First-principles data

trigonal ordered WS₀.₇₅Se₁.₂₅ (#156), (0001) biaxial strain, ε = +1.5% by PBE+D3(BJ) -> calculated band gap 0.64 eV
NbSSe, sheet, +1% biaxial strain in its plane by GFN1-xTB (tight binding) (remark: without LO-TO splitting) -> highest phonon wavenumber at q = 0 (without LO–TO splitting) 317 1/cm
CrFeO3 (R3c), +1% biaxial strain in the (0001) plane by rigid-ion Morse (force field) -> volume 9.8 Å^3/atom
tetragonal ordered GaSb₀.₅As₀.₅ (#115), +1.12% shear deformation between [100] and [001] by DFT-LDA -> average nearest-neighbor distance 2.516 Å, shortest bond length from As to its first coordination sphere 2.466 Å, longest As bond length in the first coordination shell 2.480 Å
orthorhombic titanium orthosilicate (#65) by DFT (PBEsol) -> me* 0.82 m_e
cubic indium fluoride (#225) by SevenNet-l3i5 (machine-learned potential) -> volume 9.6 Å^3/atom; vs measured: InF3 (R-3c): volume 15.19 Å³/atom (diffraction)
rhombohedral ZnHfO₃ (#161) by DFT (PBE) (remark: doubtful) -> hole effective mass mh* harmonically averaged over directions 2.942 m_e
orthorhombic MnPtCoNi₅ (#47) by SevenNet-0 (machine-learned potential) -> isotropic shear modulus μ (Hill approximation) 57.73 GPa, aggregate Young's modulus Y (VRH) 157.4 GPa, νH 0.363, polycrystalline longitudinal sound velocity 5.006 km/s, aggregate shear-wave velocity VS 2.320 km/s, Debye temperature ΘD from the average sound velocity 343.1 K
monoclinic Ga₅AlP₆ (#8) by GW (G₀W₀@PBE) -> calculated band gap 2.17 eV
zinc-blende AlP (F-43m), +1.6% biaxial strain in the (110) plane by GLLB-SC (remark: doubtful) -> me* 0.34 m_e
body-centered cubic magnesium by WC -> D(E) averaged from about 0.2 eV below to about 0.2 eV above EF 0.430 states/eV per atom
monoclinic Y₂In₃AlN₆ (#8) by HSE03 -> calculated band gap 1.22 eV
CoAgAl2 (P4/mmm) by DFT (PBEsol) -> volume 13.6 Å^3/atom
monoclinic NiCu₄Al₅ (#12) by PET-OMat-S (machine-learned potential) -> isotropic shear modulus μ (Hill approximation) 64.45 GPa, aggregate Young's modulus Y (VRH) 163.5 GPa
orthorhombic ordered ScGa₀.₅Al₀.₅ (#65), (100) biaxial strain, ε = +2.4% by DFT (PBE) -> D(E) averaged from about 0.2 eV below to about 0.2 eV above EF 0.696 states/eV per atom, average vF 3.047 10⁵ m/s, total energy per atom referenced to zero strain 8.450 meV/atom, average of the two in-plane principal stresses (tension taken as positive) 2.910 GPa
MnP-type nickel monosilicide (#62), -2.4% biaxial strain in (010), no Poisson relaxation by DFT (PBEsol) (remark: doubtful) -> total energy per atom referenced to zero strain 17.07 meV/atom
trigonal ordered Al₀.₅Ga₀.₅As (#156), lattice parameters set to AlGaP₂ values by DFT (PBEsol) -> average nearest-neighbor distance 2.360 Å, mean bond length between the As site and its 4 nearest neighbours 2.362 Å
NaCl-type tin selenide by r2SCAN meta-GGA -> elastic constant C11 137.6 GPa, elastic constant C12 12.11 GPa
InGaCuO4 (R3m) by r2SCAN meta-GGA -> volume 11.5 Å^3/atom
tetragonal LuO₂ (#129) by SevenNet-l3i5 (machine-learned potential) -> volume 10.8 Å^3/atom
monoclinic HfGe₂Si₃N₈ (#8) by DFT (PBEsol) -> volume 9.7 Å^3/atom
beta-PtAl by DFT (PBE) -> bulk modulus 185 GPa
trigonal ordered Ge₀.₂₅Si₀.₇₅ (#156), 1 GPa by GFN1-xTB (tight binding) -> volume 22.3 Å^3/atom
orthorhombic ordered Ga₀.₅Al₀.₅N (#26), -3% [010] uniaxial strain, lateral dimensions fixed by DFT (PBEsol) -> static dielectric constant 9.1